DFT results

- HgPd₁₂Hf₃ [P4/mmm], C interstitial defect (Cᵢ): DFT-r2SCAN binding energy for single-C insertion -2.03 eV, excess volume of the cell with one added C atom over the pristine cell 7.8 Å^3, Δμ_tot of the cell upon incorporation of a single C atom 0.00 Bohr magnetons
- K₃SbSe₄ [R3c]: r2SCAN+rVV10 volume 31.4 Å3/atom; vs measured: volume = 31.74 Å³/atom (diffraction)
- Cu₂B₂SeS₃ [C2]: DFT-HSE06 calculated direct band gap 2.56 eV, theoretical density 4.54 g/cc, energy above the lowest-energy combination of other phases 7 meV per atom
- Ta₂TiSe₄ [C2/m]: DFT-r2SCAN formation enthalpy -1.03 eV per atom
- PtZr₃C [Pnma], (101) facet: r2SCAN+rVV10 surface energy per unit area 2.35 J/m²
- Ba2CuO3 [Immm]: r2SCAN+U K0 91 GPa
- PtB [R-3m], C interstitial defect (Cᵢ): DFT-PBEsol binding energy for single-C insertion -2.92 eV, excess volume of the cell with one added C atom over the pristine cell 12.0 Å^3, Δμ_tot of the cell upon incorporation of a single C atom 0.00 Bohr magnetons
- Ga₄In₂O₉ [P-3c1], (0001) facet: r2SCAN+rVV10 (remark: from the mean of two faces 1.2 eV apart) electron affinity at the semilocal level 3.89 eV, E_vac − E_VBM (semilocal DFT) 6.61 eV